{"formula": "Bi2OSI2", "sg": "P-4m2", "xc": "LDA", "electron effective mass m* [m₀]": 0.19}
{"formula": "Hf3SiO8", "sg": "C2/m", "case": "+2% biaxial strain in the (010) plane, other dimensions held", "xc": "PBE", "electron effective mass m* [m₀]": 0.65}
{"formula": "gallium aluminum phosphide Ga5AlP6", "sg": "Pm", "case": "-3% biaxial strain in the (001) plane", "xc": "PBEsol", "remark": "doubtful", "electron effective mass m* [m₀]": 0.35}
{"formula": "IF3", "sg": "Cmc21", "case": "+1.5% shear strain between [001] and [010]", "xc": "rev-vdW-DF2", "electron effective mass m* [m₀]": 2.96}
{"formula": "AgH4SbO4", "sg": "P2/m", "xc": "vdW-DF2", "electron effective mass m* [m₀]": 0.62}
{"formula": "ordered Sc0.5Al0.5N", "sg": "P-6m2", "case": "on the lattice of GaAlN2", "xc": "rSCAN", "electron effective mass m* [m₀]": 0.49}
{"formula": "boron nitride", "sg": "F-43m", "xc": "PBEsol", "electron effective mass m* [m₀]": 0.38}
{"formula": "magnesium hafnium oxide MgHf2O5", "sg": "Cmcm", "xc": "TPSS", "remark": "doubtful", "electron effective mass m* [m₀]": 1.64}
{"formula": "cubic lead titanate", "xc": "RPBE", "remark": "doubtful", "electron effective mass m* [m₀]": 0.73}
{"formula": "La2TaSbO8", "sg": "Cm", "case": "+1% biaxial strain in the (010) plane", "xc": "PBEsol", "electron effective mass m* [m₀]": 1.43}
{"formula": "zinc-blende cadmium selenide", "sg": "F-43m", "xc": "PBE", "electron effective mass m* [m₀]": 0.06, "experiment": "CdSe (F-43m): electron mass 0.119 m_e (film, doped, 10.5 nm, 4.2 K, cyclotron resonance)"}
{"formula": "rubidium gallium hydride RbGaH4", "sg": "I-4m2", "case": "+4.5% shear strain between [001] and [110]", "xc": "vdW-DF-cx", "electron effective mass m* [m₀]": 0.39}
{"formula": "rubidium hydroxide", "sg": "Cmcm", "case": "+4.5% shear strain between [010] and [001]", "xc": "r²SCAN", "electron effective mass m* [m₀]": 0.45}
{"formula": "wurtzite CdTe", "sg": "P63mc", "xc": "r²SCAN", "electron effective mass m* [m₀]": 0.09, "experiment": "CdTe (phase not stated): electron mass 0.096 m_e (zone-centre band edge, estimated for 0 K)"}
{"formula": "calcium yttrium tantalum oxide CaY2Ta2O9", "sg": "I4/mmm", "case": "at 4 GPa", "xc": "vdW-DF-cx", "electron effective mass m* [m₀]": 0.41}
{"formula": "strontium bismuth tantalum oxide Sr2BiTaO6", "sg": "R-3", "xc": "LAK", "remark": "doubtful", "electron effective mass m* [m₀]": 0.84}
{"formula": "sodium bismuth titanate", "sg": "P4mm", "case": "at 2 GPa", "xc": "GLLB-SC", "remark": "doubtful", "electron effective mass m* [m₀]": 0.97}
{"formula": "Hf2TiSiO8", "sg": "I-4m2", "xc": "PBEsol", "electron effective mass m* [m₀]": 1.67}
{"formula": "Ga2Al5P2As5", "sg": "R3m", "case": "-4.5% uniaxial strain along [1-100], other dimensions held", "xc": "PBE", "electron effective mass m* [m₀]": 0.38}
{"formula": "indium gallium phosphide InGa2P3", "sg": "P3m1", "case": "+1.5% biaxial strain in the (0001) plane, other dimensions held", "xc": "PBEsol", "electron effective mass m* [m₀]": 0.08}
{"formula": "gallium scandium aluminum nitride GaSc4Al2N7", "sg": "I4mm", "xc": "PBE", "electron effective mass m* [m₀]": 0.24}
{"formula": "MgZrTiO5", "sg": "Amm2", "case": "+3% shear strain between [100] and [010]", "xc": "PBEsol", "remark": "doubtful", "electron effective mass m* [m₀]": 2.86}
{"formula": "tungsten trioxide", "sg": "Cmcm", "xc": "revPBE", "electron effective mass m* [m₀]": 0.39, "experiment": "WO3 (P21/c): electron mass 0.9 m_e (298 K, approximate value)"}
{"formula": "ordered InSe0.75S0.25", "sg": "P3m1", "xc": "r2SCAN+D3(BJ)", "electron effective mass m* [m₀]": 0.13}